Simulation summary

Formula  Space group  Case  Functional  Remark  Result  lab value
SnF3  C2/m, No. 12  -  r²SCAN+D3(BJ)  -  mean distance from the F site to its first shell of neighbours 2.069 Å  -
SnBr2  C2/m  +1.5% uniaxial strain along [100], other dimensions held  mBEEF  -  calculated band gap 2.3 eV  unstrained SnBr2 (Pnma): band gap 3.5 eV (single crystal, 300 K, optical absorption)
CsMgAs  P4/nmm, No. 129  -  hybrid DFT (HSE06)  -  calculated smallest direct gap 1.930 eV  -
BaInAl3  F222, No. 22  -  DFT (r2SCAN)  -  highest zone-centre vibration of the computed cell 340.9 cm⁻¹  -
MoSi2-type Ti2Pd  I4/mmm  -  DFT-PBEsol  -  formation energy -0.5 eV per atom  -
Mn3Ga2Al  Cmmm  +3% shear strain between [010] and [001]  PET-OMat-S (machine-learned potential)  -  energy relative to the unstrained cell 3.479 meV/atom; shear stress 2.823 GPa  -
NaSr2TlCl6  R3, No. 146  -  DFT-PBEsol  -  hole mass (harmonic mean over directions) 7.489 m_e  -
FrCsRhF5  Pmmm  -  DFT-PBEsol  -  bulk modulus 25 GPa  -
Tl2SnHg2Te4  C2/m, No. 12  -  hybrid DFT (HSE06)  -  calculated smallest direct gap 1.093 eV  -
MgTi2Pt2  Immm, No. 71  -  DFT-PBEsol  without LO-TO splitting  highest zone-center phonon frequency 381 cm⁻¹  -
ScSbO4  P21/c  -  DFT-PBEsol  -  static dielectric constant 17  -
RhSn2  I4/mcm, No. 140  -1% (001) biaxial strain  DFT (r2SCAN)  -  volume 19 Å³ per atom  unstrained RhSn2 (I4/mcm): volume 19.25 Å³/atom (diffraction)
ScAgS2  P-421m  -  HSE12s  -  bulk modulus 74 GPa  -
InGa2Al2As5  I-4m2, No. 119  ε_[110] = -1.5%, uniaxial  hybrid DFT (HSE06)  -  lowest optical phonon at the zone centre (negative if imaginary) 54.53 cm⁻¹  -
Na4GaI2Cl3  Cm  -  DFT-PBEsol  -  mean electron effective mass 0.86 electron masses  -
CdAl2Te2Se2  C2, No. 5  -  WC  doubtful: it includes the strain energy of another functional's geometry  formation energy -0.6 eV per atom  -
RbKCaH4  I4mm, No. 107  under +5.4% shear between [001] and [100]  SevenNet-l3i5 (machine-learned potential)  -  energy relative to the unstrained cell 2.525 meV/atom; shear stress 0.715 GPa  -
RhZn2Al  I-4m2, No. 119  -  DFT-PBEsol  without LO-TO splitting  highest zone-center phonon frequency 298 cm⁻¹  -
InGa5P6  R3, No. 146  -  mBJ  -  hole mass (harmonic mean over directions) 0.347 m_e  -
TaW2Mo2  I4/mmm  -  EAM (force field)  -  shear modulus (Hill average) 121.2 GPa; Young's modulus (Hill average) 316.1 GPa; elastic constant C11 423.5 GPa; elastic constant C12 189.7 GPa; elastic constant C13 190.9 GPa; elastic constant C33 428.8 GPa  -
ScPdP  P-62m, No. 189  -  vdW-DF-C09  -  volume 16 Å³ per atom  -
chalcopyrite CdSnSb2  -  (100)-plane biaxial strain: +2.4%, cell clamped out of plane  hybrid DFT (HSE06)  -  energy relative to the unstrained cell 10.74 meV/atom; mean in-plane stress, positive in tension 1.869 GPa  -
AlGa3Se4Te2  Cm, No. 8  -  PET-MAD-S 1.6+D3(BJ) (machine-learned potential)  without LO-TO splitting  highest zone-center phonon frequency 392 cm⁻¹  -
IrPtRh2  P2/m  -  optB88-vdW  -  volume 15 Å³ per atom  -